DFT results

We ran DFT (r2SCAN) on tetragonal iron arsenide [P4/nmm, tetragonal] and found that its cell volume per atom is 21.1 A^3/atom. In the lab, FeAs (Pnma) shows a volume of 13.81 Å³/atom (diffraction).